First-principles data

PbCdS₂ (space group I4/mcm) by DFT-r2SCAN → volume per atom 22.8 Å³ per atom
BN (space group Fm-3m) by DFT-r2SCAN → volume per atom 5.3 Å³ per atom [experimental value: BN (F-43m): volume 5.91 Å³/atom (diffraction)]
WTiO4 (space group Cmmm), +1.5% biaxial strain in the (001) plane by PET-OMAD-S (machine-learned potential) → volume per atom 10.9 Å³ per atom
ThCo2Ge2 (space group P4/nmm), no spin by DFT (LDA) → volume per atom 15.6 Å³ per atom
Pt3Cd3Sn2 (space group Pm), -3% biaxial strain in the (001) plane by MACE-MPA-0 (machine-learned potential) → volume per atom 20.3 Å³ per atom
TaNbS4 (space group P-3m1), +1.2% uniaxial strain along [1-100] by PBE+D3(BJ) → volume per atom 18.5 Å³ per atom
ordered Ta₀.₅Nb₀.₅Co₂ (space group R3̄m), -3% axial strain in the [11̄00] direction by PET-OMat-S (machine-learned potential) → volume per atom 12.5 Å³ per atom
niobium monophosphide (space group I4₁md) by DFT-PBEsol → volume per atom 15.5 Å³ per atom